Computed values

1. PuSn3 in Pm-3m: r²SCAN (remark: not the ground state) net magnetization 1.36 μB/atom
2. Lu2SSe2 in No. 71, +2% strain applied along the [001] axis: AM05 calculated energy gap 0.82 eV
3. RuTiSi in No. 62, uniaxial [010] strain of +2%, laterally clamped: AM05 (remark: doubtful: the average over energy may be far from the value at the Fermi level itself, and can even change the other way) DOS within ~0.4 eV of EF 0.572 states/eV per atom
4. stannite MnCu2GeSe4: PBEsol+DMFT largest lasting magnetic moment of any d shell in the paramagnetic regime 4.793 μ_B, maximum instantaneous local moment of a d shell 4.815 μ_B
5. ZnHg3Se2Te2 in No. 160: Stillinger-Weber (force field) (remark: without LO-TO splitting) ω_max(Γ) 269 1/cm
6. Li6UO6 in R-3m, +3% uniaxial strain along [1-100]: MACE-MPA-0 (machine-learned potential) V/N 12.1 A^3/atom [lab value: unstrained Li6UO6 (R-3m): volume 11.35 Å³/atom (diffraction)]
7. GaNi2Ti in No. 123, under biaxial strain of +1.6% in the (001) plane: r²SCAN relative change in the (001) interplanar spacing -1.616 %
8. Ag8Ge in No. 139: GFN1-xTB (tight binding) compression modulus 108 GPa
9. Re2SiGe in No. 4: PBEsol DOS within ~0.2 eV of EF 0.685 states/eV per atom, polycrystalline shear modulus in the Voigt-Reuss-Hill approximation 94.11 GPa, modulus of elasticity (Hill average) 250.9 GPa, Poisson's ratio νH in the Hill approximation 0.333, longitudinal sound speed in the polycrystalline material 5.179 km/s, vt (polycrystal) 2.591 km/s
10. BiCd2AcO6 in No. 146, under biaxial strain of -2.4% in the (0001) plane: r²SCAN electron band mass 0.29 mₑ
11. PdCu3Sc4 in No. 65: r²SCAN V/N 17.3 A^3/atom
12. MoV2S8 in No. 35: PET-OMAD-S (machine-learned potential) lowest zone-centre optic mode frequency (negative when imaginary) -58.43 1/cm
13. CdCrO6I in No. 149: HSE06 calculated energy gap 2.50 eV
14. As2S2Se in No. 166, under biaxial strain of +1.5% in the (0001) plane: rev-vdW-DF2 calculated lowest direct bandgap 0.556 eV
15. Sr2Cu2Al in R-3m, -1.2% biaxial strain in the (0001) plane: r²SCAN+SOC V/N 28.6 A^3/atom
16. TaZrScO6 in No. 102: PBEsol calculated lowest direct bandgap 3.389 eV